Computed values

compound & symmetry & case & method & remark & result & experimental value \\
\hline
MgZrIrNi & F-43m & - & GGA-PBEsol & - & E_form -0.53 eV per atom & - \\
Y4Ir3Pd & P4/mmm & - & HISS & - & V/N 20.1 Å³/atom & - \\
inverse Heusler Fe2CoGa & - & - & PET-OMat-S (machine-learned potential) & - & V/N 11.6 Å³/atom & Fe2CoGa (Fm-3m): volume 11.99 Å³/atom (diffraction) \\
ScCu3 & P6_3/mmc & on the lattice of ScRh3 & HSE & - & calculated VBM–CBM gap 0.00 eV & - \\
Sc2PbSnO6 & R3 & +2% biaxial strain in the (0001) plane & HSE & - & calculated VBM–CBM gap 3.43 eV & - \\
Lu2CuAl3 & P3m1 & - & HSEsol & - & V/N 19.2 Å³/atom & - \\
Sr2TeBr2 & R-3m & +2.25% uniaxial strain along [0001] & LDA & - & lowest Γ-point phonon frequency excluding acoustic modes (imaginary reported as negative) 54.78 1/cm & - \\
ordered Hg0.5Zn0.5Se & R3m & - & r2SCAN+rVV10 & - & V/N 25.6 Å³/atom & - \\
MgZn2O3 & I4/mmm & at 6 GPa & GGA-PBEsol & without LO-TO splitting & highest optical phonon frequency at Γ 533 1/cm & - \\
Ca6TiS8 & Fm-3m & - & GGA-PBEsol & - & lowest Γ-point phonon frequency excluding acoustic modes (imaginary reported as negative) 102.6 1/cm; ε∞ (isotropic average) 5.843; zero-frequency electronic refractive index (directional average) 2.417; ne − no 0.000 & - \\
YNiSi2 & Amm2 & - & HSE & - & E_form -0.48 eV per atom & - \\
Ca2GeI6 & R-3m & on the lattice of Sr2GeI6 & PET-OMAD-S+D3(BJ) (machine-learned potential) & - & lowest Γ-point phonon frequency excluding acoustic modes (imaginary reported as negative) 14.01 1/cm & - \\
B3N2P & I-4m2 & -0.75% biaxial strain in the (110) plane & r²SCAN & - & lowest Γ-point phonon frequency excluding acoustic modes (imaginary reported as negative) 368.5 1/cm & - \\
ordered Sc0.4Ga0.6N & Imm2 & - & GGA-PBEsol & - & bulk modulus B0 166 GPa & - \\
TaMo5 & P2/m & -1% uniaxial strain along [100] & WC & - & density of electronic states g(E) within roughly 0.2 eV on either side of the Fermi level 0.504 states/eV per atom; E(ε) − E(0) 1.512 meV per atom; σ (uniaxial, tension positive) -3.060 GPa & - \\
CuFe2IO6 & R3 & - & SevenNet-0 (machine-learned potential) & doubtful: the cell is unstable against strain in DFT & Voigt–Reuss–Hill shear modulus 31.59 GPa; Young's modulus E in the Hill approximation 84.48 GPa; second-order elastic constant C11 142.5 GPa; second-order elastic constant C12 97.04 GPa; second-order elastic constant C13 47.66 GPa; second-order elastic constant C33 123.7 GPa & - \\